Calculated properties

Crystal  Symmetry  System  Functional  Remark  Result  measured
Hf3Fe8Sn  R3m  -  DFT (r2SCAN)  -  net magnetization 1.33 μB/atom  -
AgNb2Se4  P3m1, #156  -  DFT (r2SCAN)  -  crystallographic density D_x 6.60 g cm⁻³; decomposition energy ΔE_d (compound minus competing phases) 38 meV per atom; cohesive energy E_c 4.52 eV/atom; density of states at the Fermi energy 0.49 per eV per atom  -
YZnAl  P63/mmc  -  DFT (r2SCAN)  -  net magnetization 0.00 μB/atom  -
Ba2ZnTeO6  R-3m, #166  (02-27) surface  DFT (r2SCAN)  may be polar  E_surf 1.01 J/m2  -
Sc2TeS2  Immm, #71  -  DFT (r2SCAN)  -  bulk modulus 55 GPa  -
wurtzite InP  P63mc, #186  -  r2SCAN+rVV10  -  atomic volume 25.5 Å³ per atom  InP (F-43m): volume 25.41 Å³/atom (diffraction)
Cs2MnCl6  Fm-3m, #225  (1 1 1) surface  the study of adsorption in HSE06+D4 (starting from r2SCAN's structures)  -  CO adsorption energy (HSE06+D4) -0.16 eV  -
AgCuP2S2  P21/m, #11  -  DFT (r2SCAN)  -  net magnetization 0.00 μB/atom  -